DFT results

| compound | space group | system | theory | result | experiment |
|---|---|---|---|---|---|
| rhombohedral C1 Nb1 Si1 Ti1 | R3m | - | LAK | average DOS within approximately ±0.2 eV of the Fermi level 0.526 states/eV per atom; mean Fermi velocity ⟨v$_{F}$⟩ 4.742 10⁵ m/s | - |
| tetragonal Al1 Ni1 Ru1 Ti1 | P4mm | - | DFT-r2SCAN | average DOS within approximately ±0.2 eV of the Fermi level 0.327 states/eV per atom; mean Fermi velocity ⟨v$_{F}$⟩ 4.293 10⁵ m/s | - |
| rhombohedral Bi1 La1 O6 Ti2 | R32 | - | DFT-r2SCAN | average DOS within approximately ±0.2 eV of the Fermi level 0.415 states/eV per atom | - |
| hR3-CaSi$_{2}$ | - | -2.4% biaxial strain parallel to (0001) | DFT-PBEsol | average DOS within approximately ±0.2 eV of the Fermi level 0.236 states/eV per atom; mean Fermi velocity ⟨v$_{F}$⟩ 4.120 10⁵ m/s; strain energy E$_{s}$ 13.59 meV per atom; ⟨σ$_{∥}$⟩ (tension positive) -4.375 GPa | - |
| cubic Cu1 Hg2 Zr1 | F$\bar{4}$3m | +3% biaxial strain parallel to (001) | DFT-r2SCAN | average DOS within approximately ±0.2 eV of the Fermi level 0.400 states/eV per atom; mean Fermi velocity ⟨v$_{F}$⟩ 5.670 10⁵ m/s; strain energy E$_{s}$ 5.326 meV per atom; ⟨σ$_{∥}$⟩ (tension positive) 1.982 GPa | - |
| InB3N4 | P-6m2 | - | r2SCAN+rVV10 | average DOS within approximately ±0.2 eV of the Fermi level 0.078 states/eV per atom | - |
| tetragonal La1 Ru2 Si2 | I4/mmm | - | DFT-r2SCAN | average DOS within approximately ±0.2 eV of the Fermi level 0.409 states/eV per atom | - |
| Li3Hg | Fm-3m | - | DFT-PBEsol | average DOS within approximately ±0.2 eV of the Fermi level 0.407 states/eV per atom; mean Fermi velocity ⟨v$_{F}$⟩ 8.018 10⁵ m/s; shear modulus (VRH average) 10.50 GPa; polycrystalline Young's modulus (Hill) 28.03 GPa; elastic stiffness constant C$_{11}$ 31.73 GPa; elastic stiffness constant C$_{12}$ 26.66 GPa | - |
| rhombohedral Al1 Cu1 | R$\bar{3}$m | constrained to the PtCu lattice | DFT-PBEsol | average DOS within approximately ±0.2 eV of the Fermi level 0.340 states/eV per atom | - |
| rhombohedral C5 Nb4 W1 | R$\bar{3}$m | constrained to the Zr$_{4}$WC$_{5}$ lattice | DFT-PBE | average DOS within approximately ±0.2 eV of the Fermi level 0.501 states/eV per atom | - |
| L12 Pt$_{3}$In | - | - | DFT-r2SCAN | average DOS within approximately ±0.2 eV of the Fermi level 0.713 states/eV per atom; mean Fermi velocity ⟨v$_{F}$⟩ 4.207 10⁵ m/s | - |
| tetragonal Au1 Li1 Sb1 | P4/nmm | -2% biaxial strain parallel to (100) | SCAN | average DOS within approximately ±0.2 eV of the Fermi level 0.476 states/eV per atom | - |
| trigonal S1 Se5 Ti2 Zr1 | P3m1 | - | DFT (LDA) | average DOS within approximately ±0.2 eV of the Fermi level 0.265 states/eV per atom | - |
| orthorhombic Ni1 Pt1 Zr2 | Amm2 | +0.75% biaxial strain parallel to (001) | DFT-PBE | average DOS within approximately ±0.2 eV of the Fermi level 0.637 states/eV per atom; mean Fermi velocity ⟨v$_{F}$⟩ 3.399 10⁵ m/s | - |
| cubic Fe2 Th1 | Fd$\bar{3}$m | ISPIN = 1 | DFT-r2SCAN | average DOS within approximately ±0.2 eV of the Fermi level 1.651 states/eV per atom | - |
| rhombohedral As1 In4 P3 | R$\bar{3}$m | - | DFT-PBE | average DOS within approximately ±0.2 eV of the Fermi level 0.535 states/eV per atom | - |
| monoclinic Co2 Ge3 Ni2 Si1 | Pm | constrained to the Pd$_{2}$Ni$_{2}$SiGe$_{3}$ lattice | DFT-PBEsol | average DOS within approximately ±0.2 eV of the Fermi level 0.519 states/eV per atom | - |
| cubic C1 Mn3 Sn1 | Pm$\bar{3}$m | -1% biaxial strain parallel to (001) | DFT-PBE | average DOS within approximately ±0.2 eV of the Fermi level 0.760 states/eV per atom; spin polarization P close to the Fermi level -37.59 %; maximum spin magnetic moment on a single atom 1.109 Bohr magnetons; strain energy E$_{s}$ 3.565 meV per atom; ⟨σ$_{∥}$⟩ (tension positive) -4.853 GPa | unstrained C1 Mn3 Sn1 (cubic antiperovskite, Pm-3m): ordered moment 2.4 μB (powder, for Mn, neutron diffraction) |
| orthorhombic C2 Ta1 W1 | Pmm2 | +1% biaxial strain parallel to (001) | rSCAN | average DOS within approximately ±0.2 eV of the Fermi level 0.609 states/eV per atom; mean Fermi velocity ⟨v$_{F}$⟩ 3.732 10⁵ m/s | - |
| TaReS2Te2 | P-6m2 | - | DFT (LDA) | average DOS within approximately ±0.2 eV of the Fermi level 0.704 states/eV per atom | - |
| tetragonal Nb1 O2 | P4$_{2}$/mnm | constrained to the VO$_{2}$ lattice | PW91 | average DOS within approximately ±0.2 eV of the Fermi level 0.496 states/eV per atom | - |
| tetragonal Ga1 In3 Pt2 | P$\bar{4}$m2 | P = 4.5 GPa | revPBE | average DOS within approximately ±0.2 eV of the Fermi level 0.398 states/eV per atom | - |
| monoclinic Co1 Cu3 Ni2 Sn2 | Pm | under uniaxial strain of -1.5% in the [100] direction | DFT-r2SCAN | average DOS within approximately ±0.2 eV of the Fermi level 0.576 states/eV per atom; strain energy E$_{s}$ 1.293 meV per atom; tension-positive uniaxial stress -1.981 GPa | - |
| orthorhombic Ag1 Cu1 In2 | Pmm2 | - | LDA (VWN) | average DOS within approximately ±0.2 eV of the Fermi level 0.298 states/eV per atom; mean Fermi velocity ⟨v$_{F}$⟩ 9.673 10⁵ m/s | - |